compound; symmetry; system; theory; remark; result; observed
Al1 B1 Ga1 P3; P3m1; -; PET-MAD-S 1.6 (machine-learned potential); -; bulk modulus 97 GPa; -
SnPb6SeTe6; R3m; -; PET-OMAD-S (machine-learned potential); -; formation energy from the elements -0.4 eV atom⁻¹; -
Al2 As4 B1 Ga1; P-42m; -1.2% biaxial strain in the (001) plane; PBEsol; -; average volume per atom 20 Å3/atom; -
ordered Zr0.5Ti4.5Ge3; Amm2; +1.6% biaxial strain in the (010) plane; PBE; -; "average DOS within approximately ±0.4 eV of the Fermi level 0.793 states/eV per atom; strain energy per atom 6.317 meV/atom; mean in-plane stress (negative in compression) 3.645 GPa"; -
Ta2RuCo; P4/mmm; -; PBE; not the ground state; average volume per atom 15 Å3/atom; -
Co3TeO6 (tricobalt tellurate); R-3; -; CHGNet 0.3.0 (machine-learned potential); doubtful: it relaxed to a cell whose proportions differ from the given one's by over 8%; lowest optical phonon frequency at Γ (imaginary shown as negative) 72.77 cm⁻¹; -
Ca1 Cu3 O12 Os4; Im-3; -; MACE-MPA-0 (machine-learned potential); -; "G_Hill 54.23 GPa; E_Hill 150.2 GPa; elastic constant C11 352.7 GPa; elastic constant C12 151.2 GPa; elastic constant C44 34.88 GPa; Poisson's ratio νH in the Hill approximation 0.385"; -
ordered AlSe0.5S0.5; R3m; -; SevenNet-l3i5+D3(BJ) (machine-learned potential); -; average volume per atom 23 Å3/atom; -
InAl2Sb2As; P3m1; -; PBEsol; doubtful: the gap is so narrow that the bands may be inverted; me* 0.03 m0; -
3C-aluminum nitride; -; -; HSE06; -; calculated minimum direct band gap 5.834 eV; AlN (F-43m): smallest direct gap 5.93 eV (film, spectroscopic ellipsometry)
RbC8 (rubidium graphite); P6/mmm; -2% biaxial strain in the (0001) plane; PBEsol; -; calculated band-gap energy 0.0 eV; unstrained RbC8 (Fddd): band gap 0 eV (a metal, no gap)
SiC (silicon carbide); P3m1; -; PBE+D3(BJ); -; average volume per atom 10 Å3/atom; SiC (R3m): volume 10.36 Å³/atom (diffraction)
K1 O2 Sc1; R-3m; -1.5% uniaxial strain along [1-100]; PET-MAD-S 1.6 (machine-learned potential); -; "strain energy per atom 1.910 meV/atom; σ_uniaxial (tensile > 0) -3.047 GPa"; -
ordered SnS0.5Se0.5; R-3m; -; PBE; -; average volume per atom 26 Å3/atom; -
Ge2 Ir5 Pd1 Si1; Amm2; -; PBEsol; -; "density 15.88 g/cm³; average distance from each atom to its closest neighbor 2.429 angstrom; lattice parameter along the a axis 3.719 angstrom; unit-cell edge length b 11.11 angstrom; unit cell dimension c 6.277 angstrom; mean first-shell distance ⟨R⟩ for the Ir site 2.656 angstrom"; -
C2 In4 Sn1; R3m; +1.5% biaxial strain in the (0001) plane; rev-vdW-DF2; -; "lattice parameter along the a axis 3.644 angstrom; unit cell dimension c 40.52 angstrom; density 6.436 g/cm³; average distance from each atom to its closest neighbor 2.517 angstrom; shortest Sn–X distance (X in the first shell) 2.921 angstrom; longest center-to-vertex distance in the Sn coordination polyhedron 2.921 angstrom"; -
Li2TaNbO6; R3; -; HSE06@PBE; -; calculated minimum direct band gap 6.066 eV; -
alpha-silicon nitride; -; +1.6% biaxial strain in the (11-20) plane; GFN1-xTB (tight binding); -; calculated minimum direct band gap 5.132 eV; unstrained Si3N4 (P31c): optical gap 5.6 eV (powder, diffuse reflectance edge)
Al5 C3 N1; P63/mmc; +1% uniaxial strain along [0001]; PBE+D3; -; calculated band-gap energy 1.4 eV; unstrained Al5 C3 N1 (alloy, P63/mmc): band gap 2.2 eV
HfTi3N4Cl4; Cmm2; -; r2SCAN; -; me* 0.50 m0; -
L12 PtNi3; -; on the lattice of PtCu3; PBE; -; magnetic moment 0.6 μB per atom; "unstrained PtNi3 (Cu3Au type (L1_2), ordered, Pm-3m): saturation moment per atom 0.38 μB (annealed, ordered; extrapolated to 0 K)"
ordered Si0.5Ge0.5; R-3m; -; r2SCAN; -; "density 3.910 g/cm³; average distance from each atom to its closest neighbor 2.394 angstrom; lattice parameter along the a axis 3.925 angstrom; unit cell dimension c 19.23 angstrom; average distance from the Ge site to its 4 nearest neighbors 2.418 angstrom"; -
B2 YRh; Pm-3m; -; PBEsol; -; "elastic constant C44 40.97 GPa; Poisson's ratio νH in the Hill approximation 0.361; polycrystalline longitudinal sound velocity 4.568 km/s; polycrystalline shear wave velocity 2.133 km/s; elastic-constant Debye temperature TD 266.4 K"; -
fluorite-type magnesium fluoride; -; -; PBE; -; "lowest optical phonon frequency at Γ (imaginary shown as negative) 226.5 cm⁻¹; mean electronic dielectric constant ε∞ 2.144; long-wavelength refractive index n∞ averaged over polarisation directions 1.464; ne − no 0.000"; "MgF2 (P42/mnm): refractive index 1.37 (infrared range), size of the birefringence 0.012 (single crystal, green light, optically positive); MgF2 (rutile, P42/mnm): electronic permittivity 1.9"